First-principles data

When Cu$_2$AlInW$_4$O$_{16}$ (space group C2) is calculated with PBEsol, the density is 7.954 g/cm³, the mean distance to the nearest neighbour is 1.887 Å, the lattice constant a is 9.340 Å, the lattice constant b is 11.45 Å, the lattice constant c is 4.921 Å and the β of the conventional cell is 90.98 °.

When La12AlGaAs2 (space group I4/mmm) is calculated with PBE, the density is 6.692 g/cm³, the mean distance to the nearest neighbour is 3.448 Å, the lattice constant a is 6.947 Å, the lattice constant c is 19.67 Å, the mean distance from Ga to its 12 nearest neighbours is 3.496 Å and the mean distance from Al to its 12 nearest neighbours is 3.499 Å.

We ran LDA on CdZn5TeS2Se3 (space group Cm) and found that its density is 5.374 g/cm³, its mean distance to the nearest neighbour is 2.383 Å, its lattice constant a is 19.67 Å, its lattice constant b is 3.966 Å, its lattice constant c is 6.922 Å and its β of the conventional cell is 96.75 °.

In the lab, Al2O3 (C2/m) shows a density of 3.56 g/cm³ (θ, monoclinic) and a = 11.795, b = 2.91, c = 5.621 Å (powder, diffraction structure refinement, on the paper's own axes). We ran PBEsol on theta-Al2O3 (space group C2/m) and found that its density is 3.591 g/cm³, its mean distance to the nearest neighbour is 1.792 Å, its lattice constant a is 11.81 Å, its lattice constant b is 2.921 Å, its lattice constant c is 5.637 Å and its β of the conventional cell is 104.1 °.

When Si5GeN8 (space group R-3m) is calculated with PBE, the density is 4.415 g/cm³, the mean distance to the nearest neighbour is 1.828 Å, the lattice constant a is 5.562 Å, the lattice constant c is 13.69 Å, the mean distance from Ge to its 4 nearest neighbours is 1.965 Å and the mean distance from Si to its 4 nearest neighbours is 1.856 Å.

We ran r2SCAN on ZrSnO$_4$ (space group Pmma) and found that its density is 3.679 g/cm³, its mean distance to the nearest neighbour is 1.978 Å, its lattice constant a is 4.014 Å, its lattice constant b is 6.495 Å, its lattice constant c is 9.484 Å and its mean distance from Zr to its 5 nearest neighbours is 2.037 Å.

We ran PBE on Sc$_2$In$_2$AlGa$_3$O$_{12}$ (space group R3) and found that its density is 5.645 g/cm³, its mean distance to the nearest neighbour is 1.976 Å, its lattice constant a is 5.240 Å, its lattice constant c is 27.75 Å, its mean distance from Al to its 6 nearest neighbours is 1.975 Å and its mean distance from Ga to its 6 nearest neighbours is 2.046 Å.

We ran PBE on InGa$_3$Al$_2$P$_6$ (space group P1) and found that its density is 3.593 g/cm³, its mean distance to the nearest neighbour is 2.394 Å, its lattice constant a is 6.830 Å, its lattice constant b is 6.832 Å, its lattice constant c is 6.834 Å and its mean distance from Ga to its 4 nearest neighbours is 2.396 Å.

When Mg$_2$Zn$_6$S$_6$SeTe (space group Cm) is calculated with PBEsol, the density is 4.071 g/cm³, the mean distance to the nearest neighbour is 2.373 Å, the lattice constant a is 26.62 Å, the lattice constant b is 3.904 Å, the lattice constant c is 6.802 Å and the β of the conventional cell is 104.3 °.

We ran PBE on zinc-blende GeC (space group F-43m) and found that its density is 5.715 g/cm³, its mean distance to the nearest neighbour is 1.999 Å, its mean distance from Ge to its 4 nearest neighbours is 1.999 Å and its mean distance from C to its 4 nearest neighbours is 1.999 Å.

We ran PBE on MnReNi4In2 (space group P4/mmm) and found that its density is 10.36 g/cm³, its mean distance to the nearest neighbour is 2.616 Å, its mean distance from Mn to its 8 nearest neighbours is 2.693 Å and its mean distance from Re to its 8 nearest neighbours is 2.591 Å.

Measurements on MgGeO3 (ilmenite, R-3) find a density of 4.97 g/cm³. We ran PBEsol on MgGeO$_3$ (space group C2/m) and found that its density is 4.748 g/cm³, its mean distance to the nearest neighbour is 1.869 Å, its lattice constant a is 11.04 Å, its lattice constant b is 2.948 Å, its lattice constant c is 6.457 Å and its β of the conventional cell is 105.3 °.

We ran PBE on BaSrCuWO$_6$ (space group I$\bar{4}$) and found that its density is 7.027 g/cm³, its mean distance to the nearest neighbour is 2.105 Å, its lattice constant a is 5.499 Å, its lattice constant c is 8.881 Å, its mean distance from Sr to its 8 nearest neighbours is 2.732 Å and its mean distance from Ba to its 8 nearest neighbours is 2.789 Å.

We ran r2SCAN on Tl6SiGeF14 (space group Cmmm) and found that its density is 7.183 g/cm³, its mean distance to the nearest neighbour is 2.144 Å, its lattice constant a is 11.16 Å, its lattice constant b is 11.17 Å, its lattice constant c is 5.908 Å and its mean distance from Ge to its 6 nearest neighbours is 1.809 Å.

We ran PBE on Al$_3$InSb$_3$N (space group R3m) and found that its density is 4.757 g/cm³, its mean distance to the nearest neighbour is 2.291 Å, its lattice constant a is 8.253 Å, its lattice constant c is 10.21 Å, its mean distance from In to its nearest neighbour is 2.432 Å and its mean distance from Al to its nearest neighbour is 1.969 Å.

When SnPbSi$_4$Ge$_6$ (space group P1) is calculated with PBEsol, the density is 5.064 g/cm³, the mean distance to the nearest neighbour is 2.432 Å, the lattice constant a is 7.046 Å, the lattice constant b is 7.059 Å, the lattice constant c is 7.065 Å and the mean distance from Sn to its 4 nearest neighbours is 2.612 Å.